First-principles data

tetragonal ordered Sn₀.₅Ge₀.₂₅Si₀.₂₅ (space group P4̄m2, #115), -0.5% biaxial strain in the (001) plane; PET-OMat-S (machine-learned potential) (remark: without LO-TO splitting); top optical phonon: 324 cm⁻¹
trigonal ordered Cd₀.₂₅Hg₀.₂₅Zn₀.₅S (space group P3m1, #156), -1.2% biaxial strain in the (0001) plane; Stillinger-Weber (force field) (remark: without LO-TO splitting); top optical phonon: 454 cm⁻¹
hexagonal ZrN (zirconium mononitride) (space group P6₃/mmc, #194), -3% uniaxial strain along [1-100], other dimensions held; SevenNet-l3i5 (machine-learned potential) (remark: without LO-TO splitting); top optical phonon: 767 cm⁻¹
rhombohedral Au₄BiIn (space group R3, #146), +1.5% uniaxial strain along [0001]; PET-MAD-S 1.6 (machine-learned potential) (remark: without LO-TO splitting); top optical phonon: 165 cm⁻¹
cubic ordered Cs₀.₂₅K₀.₇₅Cl (space group Pm3̄m, #221); CHGNet 0.3.0 (machine-learned potential) (remark: without LO-TO splitting); top optical phonon: 163 cm⁻¹
Ti2Pt2GeSi (space group P-4m2); PW91 (remark: without LO-TO splitting); top optical phonon: 330 cm⁻¹
ThNi2 (space group Fd-3m); DFT (PBEsol) (remark: without LO-TO splitting); top optical phonon: 251 cm⁻¹
InScN2 (space group P3m1); DFT (PBEsol) (remark: without LO-TO splitting); top optical phonon: 560 cm⁻¹
tetragonal Ca₂O₆PSc (space group I4/m, #87); CHGNet 0.3.0+D3(BJ) (machine-learned potential) (remark: without LO-TO splitting); top optical phonon: 810 cm⁻¹
monoclinic ordered TiSi₀.₅Ge₀.₅ (space group C2/m, #12), -1.2% biaxial strain in the (001) plane; DFT (PBE) (remark: without LO-TO splitting); top optical phonon: 362 cm⁻¹
tetragonal ordered YSc₀.₅Al₀.₅N₂ (space group P4mm, #99); DFT (PBEsol) (remark: without LO-TO splitting); top optical phonon: 786 cm⁻¹
NbSeTe, 2D slab; DFT (PBEsol) (remark: without LO-TO splitting); top optical phonon: 282 cm⁻¹
AlAs (space group P63mc), on the lattice of AlP; MACE-MPA-0 (machine-learned potential) (remark: without LO-TO splitting); top optical phonon: 377 cm⁻¹ [observed: unstrained AlAs (zinc blende, F-43m): highest zone-centre phonon 363 cm⁻¹ (Raman)]
orthorhombic Li₂PdS₂ (space group Immm, #71); DFT (PBE) (remark: without LO-TO splitting); top optical phonon: 459 cm⁻¹
ZnGeN2 (space group R3m); DFT (PBE) (remark: without LO-TO splitting); top optical phonon: 743 cm⁻¹ [observed: ZnGeN2 (Pna21): highest zone-centre phonon 785.9 cm⁻¹ (single crystal, polarized micro-Raman)]
orthorhombic FeIP (space group Pmn2₁, #31), +2% uniaxial strain along [010]; MACE-MPA-0 (machine-learned potential) (remark: doubtful: it relaxed to a cell whose proportions differ from the given one's by over 8%; without LO-TO splitting); top optical phonon: 256 cm⁻¹
tetragonal ordered Mg₀.₅Zn₀.₅O (space group P4̄m2, #115); DFT (PBEsol) (remark: without LO-TO splitting); top optical phonon: 537 cm⁻¹
monoclinic Cu₂NiPt (space group C2/m, #12), at 3 GPa; DFT (PBE) (remark: without LO-TO splitting); top optical phonon: 255 cm⁻¹
half-Heusler LuNiBi (space group F-43m), on the lattice of MgNiBi; SevenNet-l3i5 (machine-learned potential) (remark: without LO-TO splitting); top optical phonon: 192 cm⁻¹
trigonal AlO₃Y (space group P3m1, #156); DFT (PBE) (remark: without LO-TO splitting); top optical phonon: 748 cm⁻¹
Cs2TiCl6 (space group Fm-3m); DFT (PBE) (remark: without LO-TO splitting); top optical phonon: 312 cm⁻¹
cubic K₂SeBr₆ (potassium hexabromoselenate) (space group Fm3̄m, #225), at 2 GPa; DFT (LDA) (remark: without LO-TO splitting); top optical phonon: 247 cm⁻¹
hexagonal AsCl₂CsSr₂ (space group P6̄m2, #187); PW91 (remark: without LO-TO splitting); top optical phonon: 178 cm⁻¹
tetragonal In₄NP₂Sb (space group P4̄m2, #115); PET-OMat-S (machine-learned potential) (remark: without LO-TO splitting); top optical phonon: 364 cm⁻¹
trigonal C₃TaVW (space group P3m1, #156); PET-OMAD-S (machine-learned potential) (remark: without LO-TO splitting); top optical phonon: 691 cm⁻¹
cubic ordered InSb₀.₂₅P₀.₇₅ (space group P4̄3m, #215); DFT (PBE) (remark: without LO-TO splitting); top optical phonon: 284 cm⁻¹
tetragonal ordered HgSe₀.₅Te₀.₅ (space group P4̄m2, #115), +5.4% shear strain between [110] and [001]; DFT (PBEsol) (remark: without LO-TO splitting); top optical phonon: 151 cm⁻¹
trigonal BBi₄GaSc₂ (space group P3m1, #156); PET-OMat-S (machine-learned potential) (remark: without LO-TO splitting); top optical phonon: 439 cm⁻¹
rhombohedral ZnSiN₂ (zinc silicon nitride) (space group R3m, #160); PET-OMat-S (machine-learned potential) (remark: without LO-TO splitting); top optical phonon: 986 cm⁻¹
rhombohedral SnC (tin carbide) (space group R3̄m, #166); DFT (PBE) (remark: without LO-TO splitting); top optical phonon: 801 cm⁻¹
trigonal Ba₂NbO₆Ti (space group P3̄m1, #164); SevenNet-0 (machine-learned potential) (remark: without LO-TO splitting); top optical phonon: 599 cm⁻¹
trigonal AlB₃In₂N₆ (space group P31m, #157); PET-OMat-S (machine-learned potential) (remark: without LO-TO splitting); top optical phonon: 1087 cm⁻¹